Computed values

HSE06+D3(BJ) run on monoclinic WZrS4 (Cm, monoclinic) finished: formation energy per atom = -1.2 eV/atom
r2SCAN meta-GGA run on monoclinic Mg2Si2GeO8 (C2, monoclinic) finished: formation energy per atom = -2.7 eV/atom
PET-MAD-S 1.6+D3(BJ) (machine-learned potential) run on orthorhombic Ca2RbCl5 (Immm, orthorhombic) finished: formation energy per atom = -2.7 eV/atom
DFT (PBEsol) run on monoclinic Pd2Ba2TeSe (C2/m, monoclinic) finished: formation energy per atom = -1.2 eV/atom
DFT (PBEsol) run on Cd3Se2Te (C222) finished: formation energy per atom = -0.5 eV/atom
r2SCAN meta-GGA run on trigonal AuIr2Mg6 (P-3m1, trigonal) finished: formation energy per atom = -0.4 eV/atom
r²SCAN+rVV10 run on orthorhombic Cd5S2Se2Te (Imm2, orthorhombic) finished: formation energy per atom = -0.7 eV/atom
MACE-MPA-0 (machine-learned potential) run on rhombohedral Mg3Cd2SSe4 (R3m, rhombohedral) finished: formation energy per atom = -1.0 eV/atom
GAM run on Pt10PbGe (P-1) (remark: doubtful: it includes the strain energy of another functional's geometry) finished: formation energy per atom = -0.1 eV/atom
DFT (PBEsol) run on trigonal Ca2Ba2O2SeTe (P3m1, trigonal) finished: formation energy per atom = -2.2 eV/atom
RPA@r²SCAN run on tetragonal Sr2GeSiN4 (I-4, tetragonal) finished: formation energy per atom = -1.0 eV/atom
AM05 run on trigonal MoHf2SiC4 (P3m1, trigonal) finished: formation energy per atom = 0.1 eV/atom
DFT (PBEsol) run on tetragonal ZnPd2Hf3 (P4mm, tetragonal) finished: formation energy per atom = -0.5 eV/atom
rVV10 run on trigonal WVS2Te2 (P3m1, trigonal) finished: formation energy per atom = -0.5 eV/atom
HSE06 hybrid DFT run on orthorhombic AlCuNi2 (Pmmm, orthorhombic) (remark: doubtful: it includes the strain energy of another functional's geometry) finished: formation energy per atom = -0.4 eV/atom [expt.: AlCuNi2 (alloy, Pm-3m): formation enthalpy -155.6 kJ/mol, or -0.4032 eV/atom (high-temperature direct reaction calorimetry)]
PET-OMAD-S (machine-learned potential) run on rhombohedral Ga5NAs4 (R3m, rhombohedral) finished: formation energy per atom = -0.2 eV/atom
DFT-LDA run on Cu3Rh4Ge2 (P-3m1) (remark: doubtful: it includes the strain energy of another functional's geometry) finished: formation energy per atom = -0.3 eV/atom
r²SCAN+D3(BJ)-ATM run on tetragonal In2AuLa3 (P4/mmm, tetragonal) finished: formation energy per atom = -0.7 eV/atom
DFT-LDA run on Na2Ag3F4Br (Cm) finished: formation energy per atom = -1.6 eV/atom
DFT (PBEsol) run on β-divanadium nitride finished: formation energy per atom = -1.1 eV/atom [expt.: formation enthalpy -0.9138 eV/atom (298 K)]
SevenNet-0 (machine-learned potential) run on trigonal calcium magnesium oxide (CaMgO2) (P3121, trigonal) finished: formation energy per atom = -2.7 eV/atom
WC run on orthorhombic PNbO4 (Cmcm, orthorhombic) (remark: doubtful: it includes the strain energy of another functional's geometry) finished: formation energy per atom = -2.1 eV/atom
DFT-LDA run on monoclinic WZnSe4 (C2/c, monoclinic) (remark: doubtful: it includes the strain energy of another functional's geometry) finished: formation energy per atom = -0.1 eV/atom
r2SCAN meta-GGA run on tetragonal HgCuAgSiTe4 (I-4, tetragonal) finished: formation energy per atom = -0.1 eV/atom
r2SCAN meta-GGA run on Sr3ZnMg3Si2 (P-62m) finished: formation energy per atom = -0.3 eV/atom
RPA@r²SCAN run on trigonal Cu2ScCaSi2 (P-3m1, trigonal) finished: formation energy per atom = -0.5 eV/atom
TPSS run on tetragonal Mg2Na2PSb (P4mm, tetragonal) finished: formation energy per atom = -0.6 eV/atom
r2SCAN meta-GGA run on triclinic Sn2Ge2RuP4 (P1, triclinic) finished: formation energy per atom = -0.2 eV/atom
DFT (PBEsol) run on hexagonal Zr3O2S (P63/mmc, hexagonal) finished: formation energy per atom = -2.2 eV/atom
PET-MAD-S 1.6 (machine-learned potential) run on orthorhombic BiCdMgLi2Sb (Pmm2, orthorhombic) finished: formation energy per atom = -0.5 eV/atom
OFR2 run on orthorhombic Rh2Mo (Cmcm, orthorhombic) finished: formation energy per atom = -0.3 eV/atom
rev-vdW-DF2 run on tetragonal ZnAu2GeS4 (I-42m, tetragonal) finished: formation energy per atom = -0.3 eV/atom